r²SCAN run on InAu₅K₃ (#74) finished: volume = 26 Å³/atom; vs experiment: volume = 25.80 Å³/atom (293 K, diffraction)
r²SCAN+rVV10 run on Mn₆YGe₂ (#139) finished: volume = 17 Å³/atom
r²SCAN+rVV10 run on RhPdTe₂ (#164) finished: volume = 21 Å³/atom
GGA-PBE run on TiB₄F₃ (#123) finished: volume = 12 Å³/atom
r²SCAN run on 2H-PbI2 (P-3m1) finished: volume = 45 Å³/atom; vs experiment: volume = 41.79 Å³/atom (diffraction)
r²SCAN+rVV10 run on LiI (#164) finished: volume = 32 Å³/atom; vs experiment: LiI (Fm-3m): volume = 27.00 Å³/atom (diffraction)
r²SCAN run on NiMo₂C₂ (#139) finished: volume = 11 Å³/atom
r²SCAN run on ordered Rb₀.₅K₀.₅PaSi₂O₇ (#38) finished: volume = 17 Å³/atom
r²SCAN run on VMn₂O₄ (#8) finished: volume = 11 Å³/atom
r²SCAN run on Cr₂CoSe₄ (#227) finished: volume = 20 Å³/atom
r²SCAN run on Cu₂CeSi₂ (#139) finished: volume = 16 Å³/atom; vs experiment: volume = 16.59 Å³/atom (198 K, diffraction)
r²SCAN run on HfPtGa (P63/mmc), no spin finished: volume = 17 Å³/atom